{"formula": "CsSc2F7", "sg": "Cmmm", "case": "Ti on the Sc site (Ti_Sc), sublattice concentration 1/8", "xc": "HSE", "lattice constant a [Å]": 6.507, "lattice constant b [Å]": 11.18, "lattice constant c [Å]": 4.110, "mean distance from the doped site to its 7 nearest neighbours [Å]": 2.066, "change in volume per atom [%]": -0.496}
{"formula": "InGa2P3", "sg": "P2", "case": "S on the P site (S_P) (next to 3 Ga and 1 In), sublattice concentration 1/12", "xc": "r²SCAN", "lattice constant a [Å]": 5.641, "lattice constant b [Å]": 5.654, "lattice constant c [Å]": 8.822, "mean distance from the doped site to its 4 nearest neighbours [Å]": 2.497, "change in volume per atom [%]": 0.963}
{"formula": "Sn2Pt2S3Se5", "sg": "P3m1", "xc": "rVV10", "lattice constant a [Å]": 3.806, "lattice constant c [Å]": 22.08}
{"formula": "CsH2AsO4", "sg": "Fdd2", "xc": "HSE", "lattice constant a [Å]": 11.29, "lattice constant b [Å]": 11.70, "lattice constant c [Å]": 7.954, "measured": "a = 11.103, b = 11.516, c = 7.87 Å (diffraction, on the paper's own axes)"}
{"formula": "ordered Sn0.5Ge3.5C", "sg": "I-4m2", "xc": "r²SCAN", "lattice constant a [Å]": 3.725, "lattice constant c [Å]": 27.57}
{"formula": "Pt3Si", "sg": "Pnma", "case": "Sb on the Si site (Sb_Si), sublattice concentration 1/8", "xc": "r²SCAN", "lattice constant a [Å]": 5.694, "lattice constant b [Å]": 7.638, "lattice constant c [Å]": 5.601, "mean distance from the doped site to its 6 nearest neighbours [Å]": 2.634, "change in volume per atom [%]": 2.582}
{"formula": "Ga2AlP2As", "sg": "P1", "xc": "r²SCAN", "lattice constant a [Å]": 3.911, "lattice constant b [Å]": 6.768, "lattice constant c [Å]": 10.34}
{"formula": "Mo2Co2Ni3Si8", "sg": "R3m", "xc": "r²SCAN", "lattice constant a [Å]": 3.771, "lattice constant c [Å]": 48.82}
{"formula": "Sn6Ge5Si", "sg": "P3m1", "case": "Ga on the Ge site (Ga_Ge) (site 2 of 5), sublattice concentration 1/15", "xc": "r²SCAN", "lattice constant a [Å]": 4.284, "lattice constant c [Å]": 21.55, "mean distance from the doped site to its 4 nearest neighbours [Å]": 2.579, "change in volume per atom [%]": -0.405}
{"formula": "MoO2", "sg": "Fm-3m", "case": "F substituting for O, 1 in 32", "xc": "r²SCAN", "lattice constant a [Å]": 4.929, "mean distance from the doped site to its 4 nearest neighbours [Å]": 2.229, "change in volume per atom [%]": 0.317}
{"formula": "gamma-gallium selenide", "case": "Te on the Se site (Te_Se) (site 2 of 2), sublattice concentration 1/14", "xc": "r2SCAN+D3(BJ)", "lattice constant a [Å]": 3.777, "lattice constant c [Å]": 24.21, "mean distance from the doped site to its 3 nearest neighbours [Å]": 2.626, "change in volume per atom [%]": 1.849}
{"formula": "V7Mo2", "sg": "C2/m", "xc": "r²SCAN", "lattice constant a [Å]": 9.491, "lattice constant b [Å]": 3.027, "lattice constant c [Å]": 9.059, "density [g/cm³]": 7.357, "mean distance to the nearest neighbour [Å]": 2.586, "β of the conventional cell [°]": 108.0}
{"formula": "ScZrPSe", "sg": "R3m", "xc": "r²SCAN", "lattice constant a [Å]": 3.723, "lattice constant c [Å]": 19.70}
{"formula": "SrMg2Pd", "sg": "Cmcm", "xc": "r²SCAN", "lattice constant a [Å]": 4.388, "lattice constant b [Å]": 11.27, "lattice constant c [Å]": 8.219, "measured": "a = 4.364 Å (single crystal, single-crystal X-ray diffraction, on the paper's own axes)"}
{"formula": "SiC", "sg": "P3m1", "xc": "HSE", "lattice constant a [Å]": 3.073, "lattice constant c [Å]": 12.57}
{"formula": "HfSeTe", "sg": "C2/m", "case": "As on the Se site (As_Se), sublattice concentration 1/12", "xc": "r2SCAN+D3(BJ)", "lattice constant a [Å]": 14.52, "lattice constant b [Å]": 3.846, "lattice constant c [Å]": 6.683, "mean distance from the doped site to its 3 nearest neighbours [Å]": 2.607, "change in volume per atom [%]": -0.864}